{"formula": "Ti2IrCo5", "sg": "Amm2", "xc": "PBEsol", "calculated VBM–CBM gap [eV]": 0.00}
{"formula": "InYAs2N4", "sg": "P-4m2", "xc": "PET-OMAD-S (machine-learned potential)", "average volume per atom [Å³ per atom]": 12.9}
{"formula": "TaNb2N3", "sg": "P-3m1", "xc": "MACE-MPA-0 (machine-learned potential)", "average volume per atom [Å³ per atom]": 11.1}
{"formula": "monoclinic zirconium(IV) molybdate", "sg": "C2/c", "xc": "PBE", "calculated minimum direct band gap [eV]": 2.936}
{"formula": "CdSnCl6", "case": "two-dimensional structure", "xc": "PBE", "EA [eV]": 4.99}
{"formula": "Sn3SiC4", "sg": "P-43m", "xc": "LDA", "reciprocal of the direction-averaged inverse hole effective mass [m₀]": 0.502, "GH [GPa]": 106.2, "VRH-averaged elastic modulus E [GPa]": 261.7, "stiffness matrix element C11 [GPa]": 256.5, "stiffness matrix element C12 [GPa]": 116.0}
{"formula": "HfZr2NbO8", "sg": "P-4m2", "case": "under biaxial strain of -1.5% in the (001) plane", "xc": "PBE", "remark": "doubtful: the average over energy may be far from the value at the Fermi level itself, and can even change the other way", "DOS within ~0.4 eV of EF [states/eV per atom]": 0.263}
{"formula": "ZnSe (zinc monoselenide)", "xc": "PBE+D3", "average volume per atom [Å³ per atom]": 22.7, "observed": "volume 22.55 Å³/atom (diffraction)"}
{"formula": "K3As (tripotassium arsenide)", "sg": "Fm-3m", "case": "under biaxial strain of +1% in the (110) plane", "xc": "PET-OMat-S (machine-learned potential)", "E_strain [meV per atom]": 0.607, "mean in-plane normal stress in the tension-positive convention [GPa]": 0.279}
{"formula": "TiCu", "sg": "Amm2", "xc": "LDA", "average volume per atom [Å³ per atom]": 13.5, "observed": "TiCu (P4/mmm): volume 14.08 Å³/atom (diffraction)"}
{"formula": "SbReVO6", "sg": "P21", "xc": "PBE+U", "average volume per atom [Å³ per atom]": 13.6}
{"formula": "BiPO4 (bismuth orthophosphate)", "sg": "Cmcm", "case": "pressurized to 3 GPa", "xc": "HSE06@PBE", "calculated VBM–CBM gap [eV]": 5.15, "observed": "BiPO4 (P21/c): optical gap 3.8 eV (from a Tauc plot for an indirect gap, at an unstated temperature, by diffuse reflectance, on a powder)"}
{"formula": "LaCuPS", "sg": "P4/nmm", "xc": "PBE", "DOS within ~0.2 eV of EF [states/eV per atom]": 0.226}
{"formula": "Li2TaNbO6", "sg": "C2", "case": "[010] axis strained uniaxially by +2%", "xc": "GLLB-SC", "calculated minimum direct band gap [eV]": 6.391}
{"formula": "HfTiMo2C4", "sg": "C2/m", "case": "[010] axis strained uniaxially by -2%", "xc": "PBE", "average volume per atom [Å³ per atom]": 10.7}
{"formula": "ilmenite-type silver metaantimonate", "xc": "HSE06", "remark": "doubtful: the step to a band edge, which was taken from another method's bands, may not hold here", "calculated minimum direct band gap [eV]": 1.623, "observed": "AgSbO3 (Fd-3m): optical gap 2.3 eV (at room temperature, by spectroscopic ellipsometry, on a polished pressed pellet)"}
{"formula": "AuCuSnBi", "sg": "P3m1", "case": "under biaxial strain of -1% in the (11-20) plane", "xc": "SevenNet-l3i5 (machine-learned potential)", "remark": "without LO-TO splitting", "highest phonon wavenumber at q = 0 (without LO–TO splitting) [cm^-1]": 159}
{"formula": "arsenopyrite (iron arsenide sulfide)", "case": "shear strain of +4.5% between the [100] and [010] directions", "xc": "PBE", "CBM effective mass [m₀]": 2.84}
{"formula": "NiFe", "sg": "P4/nmm", "case": "+2% equibiaxial strain in (110), other strain components zero", "xc": "PBE", "average nearest-neighbor distance ⟨dNN⟩ [Å]": 2.521, "minimum distance from Fe to its nearest neighbors [Å]": 2.521, "d_max from Fe to its first coordination shell [Å]": 2.658}
{"formula": "Au5CuSn6", "sg": "P-3m1", "case": "under biaxial strain of +1.6% in the (0001) plane", "xc": "SevenNet-l3i5 (machine-learned potential)", "average volume per atom [Å³ per atom]": 23.4}
{"formula": "Zr2Ti3N5", "sg": "R-3m", "case": "+3% shear strain between [0001] and [1-100]", "xc": "LDA", "average nearest-neighbor distance ⟨dNN⟩ [Å]": 2.109, "minimum distance from Ti to its nearest neighbors [Å]": 2.086, "d_max from Ti to its first coordination shell [Å]": 2.136}
{"formula": "cubic perovskite strontium hafnium oxide", "xc": "LDA", "calculated VBM–CBM gap [eV]": 3.76, "observed": "band gap 6.1 eV (cubic perovskite)"}
{"formula": "CdCo2O3", "sg": "P3m1", "xc": "PBE", "remark": "not the ground state", "mass per unit volume [g cm⁻³]": 5.856, "average nearest-neighbor distance ⟨dNN⟩ [Å]": 1.991, "lattice parameter along the a axis [Å]": 3.316, "unit cell dimension c [Å]": 8.286, "⟨dNN⟩ (Co site, 4-fold coordination) [Å]": 1.975}
{"formula": "Sc4C3N", "sg": "Pm-3m", "xc": "r2SCAN", "E_f [eV/atom]": -0.76}